First-principles data

| Formula | Symmetry | measured | Theory | Remark | Calculated band gap [eV] |
|---|---|---|---|---|---|
| NaYbO2 | R-3m | band gap = 4.5 eV (optical absorption) | HSE06 | 4f levels left out | 5.9 |
| ordered V3Sn0.5Ge0.5 | Pm-3 | - | HISS | - | 0.0 |